At the PBEsol level, the platinum palladium silicide PtPdSi in I-4m2 shows a volume of 15.2 Å³ per atom. At the MACE-MPA-0 (machine-learned potential) level, CsNa2 intermetallic in P63/mmc shows a volume of 57.6 Å³ per atom. At the PBE level, Cs2FI in R-3m shows a volume of 41.9 Å³ per atom. At the PET-OMat-S (machine-learned potential) level, the tin magnesium selenide SnMgSe2 in R-3m shows a volume of 24.6 Å³ per atom. In the lab, C (P63/mmc) shows a volume of 8.82 Å³/atom (diffraction). According to optB88-vdW, graphite (carbon) in P63/mmc has a volume of 8.8 Å³ per atom. At the SevenNet-l3i5 (machine-learned potential) level, LaNi2Pt3 in Cmmm shows a volume of 17.3 Å³ per atom. At the PET-OMAD-S (machine-learned potential) level, the zinc cadmium mercury telluride ZnCdHg10Te12 in P1 shows a volume of 29.6 Å³ per atom. According to PBE, Ta3Nb3HgSn intermetallic in R3 has a volume of 18.7 Å³ per atom. Measurements on ZrO2 (P42/nmc) find a volume of 11.13 Å³/atom (diffraction). At the r2SCAN+D3(BJ) level, ZrO2 in P42/nmc shows a volume of 11.2 Å³ per atom. At the PET-OMat-S+D3(BJ) (machine-learned potential) level, Bi2InSbTe4Se2 in Cm shows a volume of 30.4 Å³ per atom. At the PBEsol level, TlAlPAs in P3m1 shows a volume of 24.8 Å³ per atom. At the MACE-MPA-0 (machine-learned potential) level, Pb2SiGeO8 in Pm shows a volume of 11.7 Å³ per atom.